Simulation summary

According to LDA, the rhombohedral ordered MgSe₀.₅Te₀.₅ (112̄0) surface in R3̄m (8.0 Å film) has a computed lowest direct bandgap of 0.984 eV.
According to HSE06, a film, in (112̄0) orientation, of ScInS₂ (scandium indium sulfide) (about 7 Å thick (on the ordered crystal's own axes), with O for the outermost S) has a computed lowest direct bandgap of 2.135 eV.
At the PBEsol level, the rhombohedral ordered Ga₀.₈Al₀.₂P (112̄0) surface in R3m (3.8 Å film) shows a computed lowest direct bandgap of 2.022 eV.
According to OFR2, trigonal Se₅TeZn₆ in P31m has a computed lowest direct bandgap of 1.313 eV.
At the r²SCAN+D3(BJ)-ATM level, the rhombohedral AlCOY (112̄0) surface in R3̄m (6.9 Å film) shows a computed lowest direct bandgap of 1.717 eV.
According to HSEsol, the (100) surface of tetragonal Mg₃SnSe₄ (magnesium tin selenide) in I4̄2m (12.3 Å film) has a computed lowest direct bandgap of 0.905 eV.
According to HSE06, the (100) surface of orthorhombic CdHg₂Zn₂Se₅ (cadmium mercury zinc selenide) in Imm2 (4.2 Å film) has a computed lowest direct bandgap of 2.196 eV.
At the EV93 level, the tetragonal ordered Ba₀.₂₅Ca₀.₇₅Se (110) surface in P4/mmm (9.2 Å film) shows a computed lowest direct bandgap of 2.454 eV.
According to HSE06, a film, in (010) orientation, of strontium metatantalate (about 8 Å thick (on the ordered crystal's own axes), with V for the outermost Ta) has a computed lowest direct bandgap of 4.111 eV.
According to HLE17, the (010) surface of orthorhombic Ag₂SnSe₃ (silver tin selenide) in Imm2 (18.9 Å film) (remark: doubtful: the gap is so narrow that the bands may be crossed or inverted) has a computed lowest direct bandgap of 0.081 eV.
According to PBEsol, the monoclinic Al₃AsB₂P₄ (010) surface in Cm (3.6 Å film) has a computed lowest direct bandgap of 1.667 eV.
According to HSE06, the monoclinic As₄GaIn₄P (010) surface in Cm (8.4 Å film) has a computed lowest direct bandgap of 1.626 eV.
At the HSE06 level, the orthorhombic ordered In₀.₅Al₀.₅S (010) surface in Ima2 (4.5 Å film) shows a computed lowest direct bandgap of 2.669 eV.
At the r²SCAN+D3(BJ) level, the (001) surface of ScSbO4 in P21/c (13.2 Å film) shows a computed lowest direct bandgap of 2.742 eV.
At the HSE06+D3 level, an ultrathin sheet of orthorhombic ClSSc in Pmmn (3 layers) shows a computed lowest direct bandgap of 3.200 eV and a mh* (harmonic average over directions) of 0.449 m_0.
At the PBEsol level, the orthorhombic ordered PbSe₀.₆Te₀.₄ (010) surface in Immm (6.3 Å film) shows a computed lowest direct bandgap of 0.875 eV.
At the HSE06 level, the orthorhombic magnesium tin nitride (100) surface in Pna2₁ (5.9 Å film) shows a computed lowest direct bandgap of 1.610 eV. Measurements on bulk MgSnN2 (alloy, Fm-3m) find a band gap of 2.3 eV.
According to TM, monoclinic CoITe in C2/m has a computed lowest direct bandgap of 0.619 eV.
At the r²SCAN+D3(BJ) level, Cu2TeBr6 in R-3 shows a computed lowest direct bandgap of 1.441 eV.
According to HSE06, a (010) film of IrAsTe (about 12 Å thick) has a computed lowest direct bandgap of 1.186 eV.
According to HSE06, the trigonal BrCuINa (112̄0) surface in P3m1 (6.5 Å film) has a computed lowest direct bandgap of 3.953 eV.
At the HISS level, the (100) surface of tetragonal Mg₂CdZn₂Se₅ (magnesium cadmium zinc selenide) in I4̄m2 (4.1 Å film) shows a computed lowest direct bandgap of 3.573 eV.
At the HSE06 level, a film, in (100) orientation, of ordered Mg₀.₂₅Zn₀.₇₅O (about 11 Å thick, with Cd for the outermost Zn) shows a computed lowest direct bandgap of 2.483 eV.
At the PBEsol level, the tetragonal BrCs₂N₃ (100) surface in P4/mbm (9.4 Å film) shows a computed lowest direct bandgap of 3.986 eV.